HSE gives a Mo dopant on a Ti site (14-fold site) in hexagonal Ti₆BSb₂ (P6̄2m, #189) (sublattice concentration 1/18) a near-Fermi-level density of states (DOS, window half-width ≈ 0.4 eV) of 0.464 states/eV per atom.
r²SCAN predicts that cubic Au (Im3̄m, #229) has a near-Fermi-level density of states (DOS, window half-width ≈ 0.4 eV) of 0.267 states/eV per atom.
HISS gives a (100) film of CuAsSe₂ (thickness ≈ 8 Å, indices referred to the ordered cell, P substituted for the outermost As) a calculated bandgap of 1.10 eV.
r²SCAN gives the tetragonal Ba₅Mg(110) surface (P4/mmm, #123) (9.2 Å thick film) a near-Fermi-level density of states (DOS, window half-width ≈ 0.2 eV) of 1.594 states/eV per atom.
r²SCAN gives tetragonal BaMg₂AgGe (I4mm, #107) a lattice parameter a of 4.587 angstrom and a unit-cell parameter c of 12.12 angstrom.
HSE gives an In dopant on a Zn site in stannite Cu₂ZnGeSe₄ (sublattice concentration 1/4) (remark: doubtful: it includes the strain energy of another functional's geometry) a substitution energy E_sub of 1.20 eV.
r²SCAN+SOC predicts that a Mo dopant on a Ta site in orthorhombic TaNbCo₃Cu (Amm2, #38) (sublattice concentration 1/6) (remark: doubtful: it includes the strain energy of another functional's geometry) has a substitution energy E_sub of 0.53 eV.
HSE predicts that monoclinic Ca₂Pt₂In₃Ga (Cm, #8) has a near-Fermi-level density of states (DOS, window half-width ≈ 0.4 eV) of 0.333 states/eV per atom.
GGA-PBEsol predicts that a neutral Ni-on-Rh antisite (site 1 of 2) in orthorhombic RuRh₂NiAl₄ (Amm2, #38) (32-site supercell) has a near-Fermi-level density of states (DOS, window half-width ≈ 0.4 eV) of 0.360 states/eV per atom.
TPSS gives a sheet of trigonal BiSeBr (P3m1, #156) (1L) a calculated bandgap of 1.68 eV. Experiment gives bulk BiSeBr (Pnma) a band gap of 1.5 eV (experimental value quoted from Springer Materials).
GGA-PBEsol gives rock-salt CeN a near-Fermi-level density of states (DOS, window half-width ≈ 0.2 eV) of 1.214 states/eV per atom and an average Fermi velocity of 2.364 10⁵ m/s.
r²SCAN gives orthorhombic TaAl₂ (Pnma, #62) a lattice parameter a of 5.674 angstrom, a unit-cell edge length b of 3.826 angstrom and a unit-cell parameter c of 8.846 angstrom.
r²SCAN gives the tetragonal RhCo₂Ni(100) surface (I4/mmm, #139) (3.6 Å thick film) a surface energy per unit area of 2.26 J m-2.
GGA-PBEsol predicts that monoclinic Y₈Zn₂In (C2/m, #12) has a heat of formation of -0.23 eV atom⁻¹.
rVV10 gives a B dopant on a C site in hexagonal Hf₄C₂SbTe (P6̄m2, #187) (sublattice concentration 1/8) a near-Fermi-level density of states (DOS, window half-width ≈ 0.4 eV) of 0.365 states/eV per atom.
r²SCAN gives the hexagonal YFe₆Si₆(101̄1) surface (P6/mmm, #191) (3.7 Å thick film) an average nearest-neighbor distance of 2.444 angstrom, a slab thickness between the outermost nuclei of 2.493 angstrom and a min. internuclear distance of 2.397 angstrom.
r²SCAN predicts that a Sc dopant on a Hf site in tetragonal HfAsP (P4/nmm, #129) (sublattice concentration 1/8) has a lattice parameter a of 3.611 angstrom, a unit-cell parameter c of 8.033 angstrom, an average distance from the dopant site to its 9 nearest neighbors of 2.765 angstrom and a change in average atomic volume of 0.021 %.
GGA-PBEsol predicts that the (100) surface of In5PAs2Sb2 (Imm2) (8.8 Å film) has an E_vac − E_VBM of 4.83 eV.
OFR2 gives a Cl dopant on an O site (5-fold site) in monoclinic Ba₂YZrO₆ (C2/m, #12) (sublattice concentration 1/18) a near-Fermi-level density of states (DOS, window half-width ≈ 0.4 eV) of 0.764 states/eV per atom.
optB86b-vdW gives a neutral Al-on-Ga antisite (site 3 of 4) in rhombohedral Ga₄Al₄P₇As (R3m, #160) (48-site supercell) a calculated widest DOS gap near the Fermi level E_F of 1.111 eV and a calculated E_LUMO − E_HOMO of 1.111 eV.
DFT-LDA gives the rhombohedral PtPdSi₄(112̄0) surface (R3̄m, #166) (4.1 Å thick film) a near-Fermi-level density of states (DOS, window half-width ≈ 0.2 eV) of 0.365 states/eV per atom.
r²SCAN+rVV10 gives a neutral Ta-on-Ag antisite (next to 6 Ag, 2 Al and 4 Ti) in Ti2TaAg3Al6 (I4mm) (48-atom cell) a near-Fermi-level density of states (DOS, window half-width ≈ 0.4 eV) of 0.613 states/eV per atom.
r²SCAN predicts that ScCoPtGa (F-43m) (remark: doubtful: it includes the strain energy of another functional's geometry) has a heat of formation of -0.78 eV atom⁻¹.
HSE gives the hexagonal Ba₄PdCuZn₂(112̄0) surface (P6̄m2, #187) (6.7 Å thick film) (remark: doubtful: it includes the strain energy of another functional's geometry) a surface energy per unit area of 0.47 J m-2.